First-principles data

GFN1-xTB (tight binding) predicts that Pd (No. 229) has an atomic volume of 15.8 Å³ per atom. Experiment gives Pd (Fm-3m) a volume of 14.75 Å³/atom (diffraction).